ZrPtSi (space group #216) by r2SCAN -> volume per atom 19 A^3/atom; vs experimental value: ZrPtSi (Pnma): volume 16.17 Å³/atom (295 K, diffraction)
TiSiC₂ (space group #156) by PET-OMat-S (machine-learned potential) -> volume per atom 12 A^3/atom
Mg2ZnO3 (space group P-3m1), +3% biaxial strain in the (0001) plane by rigid-ion Morse (force field) -> volume per atom 10 A^3/atom
LaCr₂BO₆ (space group #155) by PBE -> volume per atom 11 A^3/atom